DFT results

| Formula | Space group | System | experiment | Method | Remark | Result |
|---|---|---|---|---|---|---|
| SnGeBi2Te5 | R3m | -1.5% biaxial strain in the (0001) plane | - | rev-vdW-DF2 | - | volume 32.5 Å3/atom |
| Ti3InN | Pm-3m | +2.25% uniaxial strain along [110] | - | vdW-DF-cx | - | theoretical band gap E$_g$ 0.00 eV |
| Ta2Fe2O6F | Imma | - | - | PBE+U | - | maximum local spin moment 3.790 μ_B |
| FeNiB$_2$ | P2/c | - | - | DFT-LDA | doubtful: it includes the strain energy of another functional's geometry | energy difference ΔE with respect to the I$\bar{4}$m2 ordered configuration -17.16 meV per atom |
| CrZrN2Cl | F222 | - | - | vdW-DF-C09 | - | N(E) within ~0.4 eV of E$_F$ 0.503 states/eV per atom; maximum local spin moment 2.696 μ_B |
| NbTa3 | Cmmm | - | - | DFT (PBEsol) | - | N(E) within ~0.2 eV of E$_F$ 1.422 states/eV per atom; mean carrier speed at the Fermi energy 4.549 10⁵ m/s |
| RuCu$_2$Al$_6$ | Cmmm | - | - | DFT (PBEsol) | - | N(E) within ~0.4 eV of E$_F$ 0.438 states/eV per atom |
| Hg$_3$S$_2$Te | P3m1 | - | - | Stillinger-Weber (force field) | without LO-TO splitting | highest-frequency Γ mode without LO–TO splitting 338 cm^-1 |
| NiAl$_3$ | I4/mmm | - | - | BLYP | - | volume 14.8 Å3/atom |
| Pt$_2$GeSi | Pmma | - | - | optB88-vdW | - | formation enthalpy -0.36 eV per atom |
| Sc3Ga2N5 | C2/m | -0.75% biaxial strain in the (001) plane | - | DFT (PBEsol) | - | volume 10.5 Å3/atom |
| ZnSnAs$_2$ | P3m1 | - | ZnSnAs2 (I-42d): volume = 25.04 Å³/atom (diffraction) | PBE+D3(BJ) | - | volume 25.6 Å3/atom |
| Ti$_3$C$_2$Ge MAX phase | - | -1.5% biaxial strain in the (0001) plane | - | MACE-MPA-0 (machine-learned potential) | - | minimum optical phonon frequency ω$_{min}$ at the Γ point (imaginary modes negative) 80.18 cm^-1 |
| Al$_3$P$_2$As | Imm2 | +2.4% biaxial strain in the (001) plane | - | PET-MAD-S 1.6 (machine-learned potential) | - | energy relative to the unstrained structure 8.557 meV per atom; direction-averaged in-plane stress σ$_{ip}$ (positive for tension) 2.629 GPa |
| Nb$_7$Co$_6$ | R$\bar{3}$m | +1.5% biaxial strain in the (0001) plane | - | DFT (PBE) | - | N(E) within ~0.4 eV of E$_F$ 1.116 states/eV per atom; energy relative to the unstrained structure 6.978 meV per atom; direction-averaged in-plane stress σ$_{ip}$ (positive for tension) 5.267 GPa |
| Zr$_{18}$Co$_5$Sn$_4$ | Pm | - | - | DFT (PBE) | - | theoretical gap between occupied and unoccupied bands at the sampled k-points (may overestimate the band gap, reported as 0 below 0.1 eV) 0.00 eV |
| BaCeO$_2$F$_2$ | R3m | +0.5% biaxial strain in the (10-10) plane | - | DFT (PBE) | - | energy relative to the unstrained structure 0.155 meV per atom; direction-averaged in-plane stress σ$_{ip}$ (positive for tension) 0.485 GPa |
| MgSiNi$_3$ | Pm$\bar{3}$m | - | - | DFT (PBEsol) | - | N(E) within ~0.2 eV of E$_F$ 0.609 states/eV per atom |
| ZrNiAl | P$\bar{6}$2m | -4.5% biaxial strain in the (0001) plane, other dimensions held | - | DFT (PBEsol) | - | nearest-neighbor distance averaged over all atoms 2.484 Å; shortest Ni nearest-neighbour distance 2.370 Å; d$_{max}$ from Ni to its first coordination shell 2.625 Å |
| HfSnZr$_2$O$_6$Te$_2$ | Fmm2 | - | - | SevenNet-0 (machine-learned potential) | without LO-TO splitting | highest-frequency Γ mode without LO–TO splitting 631 cm^-1 |
| LiAlF4 | Cmmm | - | - | PBE+D4 | - | hole eff. mass (directional harmonic avg.) 3.242 m₀ |
| Mg5Zn2O7 | I4/mmm | -1.2% uniaxial strain along [001] | - | DFT (PBE) | - | mean transverse strain ε$_{trans}$ 0.367 % |
| GeGa$_2$Te$_4$ | - | sheet, on the lattice of GeSb2Te4 | - | DFT (PBE) | doubtful | workfunction 5.09 eV |
| WC-type TaC | P$\bar{6}$m2 | - | TaC (Fm-3m): formation enthalpy = -0.744 eV/atom (298 K) | PET-MAD-S 1.6 (machine-learned potential) | - | formation enthalpy -0.29 eV per atom |